Q: What does SOGGA give for TiIr2Al (space group Fm-3m, No. 225)?
A: The volume is 14 Å³ per atom.

Task: estimate the SevenNet-0 (machine-learned potential) result for bismuth niobate (space group I4_1/a, No. 88).
Answer: volume 14 Å³ per atom
When BiNbO4 (P-1) is measured, the volume is 13.55 Å³/atom (diffraction).

Q: What does PBEsol give for AuCuGa2Te2Se2 (space group C2, No. 5)?
A: The volume is 25 Å³ per atom.

Q: What does PET-MAD-S 1.6 (machine-learned potential) give for ScTlS2 (space group R-3m, No. 166)?
A: The volume is 23 Å³ per atom.

Q: What does LDA give for Tl2InH3F6 (space group C2/m, No. 12)?
A: The volume is 18 Å³ per atom.

Task: estimate the PBEsol result for ordered TiTa0.5Nb0.5Cu4 (space group C2/m, No. 12) (-1% biaxial strain in the (010) plane).
Answer: volume 13 Å³ per atom

Task: estimate the rev-vdW-DF2 result for K2CdGeS4 (space group I-4).
Answer: volume 27 Å³ per atom

Task: estimate the PBEsol result for ordered Ga0.5In0.5As0.5Sb0.5 (space group P3m1, No. 156) (+1.5% biaxial strain in the (11-20) plane).
Answer: volume 29 Å³ per atom

Task: estimate the HSE06 result for WNbSi4 (space group P4/nmm).
Answer: volume 14 Å³ per atom

Task: estimate the LDA result for ordered AlSb0.75As0.25 (space group R-3m, No. 166).
Answer: volume 21 Å³ per atom

Task: estimate the PET-OMat-S (machine-learned potential) result for ordered HgS0.75Se0.25 (space group Pmn2_1, No. 31).
Answer: volume 28 Å³ per atom

Task: estimate the MACE-MPA-0 (machine-learned potential) result for Mg6PdIn2 (space group P-62m, No. 189).
Answer: volume 22 Å³ per atom

Task: estimate the LDA result for ZnPbP2 (space group I-42d, No. 122).
Answer: volume 23 Å³ per atom

Q: What does HSE06 give for GaIn4As3N2 (space group Imm2, No. 44)?
A: The volume is 21 Å³ per atom.

Task: estimate the r2SCAN result for ordered W0.5Mo0.5Pt2 (space group P4/mmm, No. 123) (+0.8% uniaxial strain along [001]).
Answer: volume 15 Å³ per atom

Task: estimate the OFR2 result for Al4N3P (space group P3m1, No. 156).
Answer: volume 13 Å³ per atom

Q: What does r2SCAN+SOC give for Nb3Zn2In (space group P4/mmm, No. 123)?
A: The volume is 17 Å³ per atom.

Q: What does MS1 give for ordered Cd0.25Zn0.75O (space group P-4m2, No. 115)?
A: The volume is 13 Å³ per atom.

Task: estimate the MACE-MPA-0 (machine-learned potential) result for KHCl2 (space group C2/c, No. 15) (remark: doubtful: it relaxed to a cell whose proportions differ from the given one's by over 8%).
Answer: volume 28 Å³ per atom

Task: estimate the LDA result for WAg2Ni (space group Pmmm, No. 47).
Answer: volume 14 Å³ per atom

Task: estimate the PBEsol result for Nb6Cu3Ag (space group Amm2) (remark: doubtful: it relaxed to a cell whose proportions differ from the given one's by over 8%).
Answer: volume 16 Å³ per atom

Task: estimate the PET-OMat-S (machine-learned potential) result for La3RuBi (space group R3m, No. 160).
Answer: volume 33 Å³ per atom

Q: What does HSE06 give for ordered In0.25Al0.75P (space group Pmm2, No. 25)?
A: The volume is 22 Å³ per atom.

Task: estimate the PET-OMAD-S (machine-learned potential) result for RuGe2 (space group C2/m, No. 12) (at 10 GPa).
Answer: volume 14 Å³ per atom

Task: estimate the HSE06 result for Rb2LiRhF6 (space group Fm-3m, No. 225).
Answer: volume 14 Å³ per atom

Q: What does PBEsol give for ordered Mg0.2Cd0.2Hg0.6Te (space group R3m, No. 160)?
A: The volume is 34 Å³ per atom.

Q: What does r2SCAN give for BaMgAg2Au (space group Imm2, No. 44)?
A: The volume is 25 Å³ per atom.

Q: What does SevenNet-l3i5+D3(BJ) (machine-learned potential) give for CsAgO2 (space group C2/c, No. 15)?
A: The volume is 25 Å³ per atom.

Q: What does PBE0-1/3 give for Rh2O3(II)-type indium(III) oxide (-1.5% biaxial strain in the (010) plane)?
A: The volume is 12 Å³ per atom.
In experiments on unstrained In2O3 (R-3c), the volume is 12.61 Å³/atom (diffraction).

Q: What does SCAN+rVV10 give for In2BNP2 (space group Cm, No. 8)?
A: The volume is 17 Å³ per atom.

Task: estimate the r2SCAN result for AlCu (space group P2_1/m, No. 11).
Answer: volume 13 Å³ per atom
In experiments on AlCu (C2/m), the volume is 14.03 Å³/atom (diffraction).

Q: What does LDA give for ordered Cd0.5Zn0.5S0.25Te0.75 (space group Pmm2, No. 25)?
A: The volume is 28 Å³ per atom.